First-principles data

Crystal; Symmetry; Theory; Remark; Highest-frequency Γ mode without LO–TO splitting [cm⁻¹]; lab value
LuHfO3F; P-1; r2SCAN; without LO-TO splitting; 707; -
tantalum dioxyfluoride; P4/mmm; HSE06; without LO-TO splitting; 525; -
PaO2(IO3); Pmn21; r2SCAN; without LO-TO splitting; 874; -
PMN; P-3m1; r2SCAN; without LO-TO splitting; 827; -
LZC; P-31m; r2SCAN+rVV10; without LO-TO splitting; 328; -
Li10MgSn6F36; P312; r2SCAN+rVV10; without LO-TO splitting; 626; -
Ba3Sc2O6; I4/mmm; r2SCAN; without LO-TO splitting; 636; -
w-boron nitride; P63mc; r2SCAN+D4; without LO-TO splitting; 1150; BN (hexagonal, AA' stacking, P63/mmc): highest zone-centre phonon = 1367 cm⁻¹ (infrared spectroscopy)
TlLaSnTe3; Imm2; r2SCAN+rVV10; without LO-TO splitting; 134; -
orthorhombic barium chloride; -; r2SCAN; without LO-TO splitting; 204; -
KNaB2O4; R32; PBEsol; without LO-TO splitting; 1539; -
ZnIn2Br4; P21; r2SCAN+rVV10; without LO-TO splitting; 228; -